Computed values

GaTeCl (space group P21/m) by PET-OMat-S+D3(BJ) (machine-learned potential) -> atomic volume 29.1 A^3/atom; vs experiment: GaTeCl (Pnnm): volume 28.80 Å³/atom (diffraction)
BaIr2Cu (space group R3m) by r2SCAN meta-GGA -> atomic volume 22.7 A^3/atom
alpha-plumbous fluoride (space group No. 62) by r2SCAN meta-GGA -> atomic volume 15.9 A^3/atom; vs experiment: volume 16.01 Å³/atom (diffraction)
Rb2HgGeSe4 (space group I-42m), -1.5% biaxial strain in the (100) plane by r2SCAN meta-GGA -> atomic volume 29.5 A^3/atom
Mg₂ZrIn intermetallic (space group No. 12) by r2SCAN meta-GGA -> atomic volume 21.4 A^3/atom
Zn₂OCl₂ (space group No. 164) by DFT-LDA -> atomic volume 15.1 A^3/atom
Mg₄Ga₂AsPN₈ (space group No. 6) by r2SCAN+D4+SOC -> atomic volume 11.3 A^3/atom
GaAl2P3 (space group Immm) by GFN1-xTB (tight binding) -> atomic volume 17.7 A^3/atom
Te₃SeO₈ (space group No. 5), under 8 GPa pressure by PET-MAD-S 1.6 (machine-learned potential) -> atomic volume 12.8 A^3/atom; vs experiment: Te3SeO8 (P-1) at ambient pressure: volume 14.64 Å³/atom (diffraction)
BaBi2O4 (space group C2/m) by MACE-MPA-0+D3(BJ) (machine-learned potential) -> atomic volume 19.6 A^3/atom
ordered NiS₀.₅Te₀.₅ (space group No. 115) by DFT (PBEsol) -> atomic volume 18.0 A^3/atom
ordered Si₀.₂Ge₀.₈ (space group No. 160) by DFT (PBEsol) -> atomic volume 22.2 A^3/atom
BaRhAg2 (space group R3m) by PET-MAD-S 1.6 (machine-learned potential) -> atomic volume 25.4 A^3/atom
CaMgZnAl intermetallic (space group No. 216), under 3 GPa pressure by r2SCAN meta-GGA -> atomic volume 19.9 A^3/atom
ordered CdS₀.₈Te₀.₂ (space group No. 160) by SCAN+rVV10 -> atomic volume 26.7 A^3/atom
RbGaC2O6 (space group R-3) by r2SCAN+D3(BJ) -> atomic volume 12.5 A^3/atom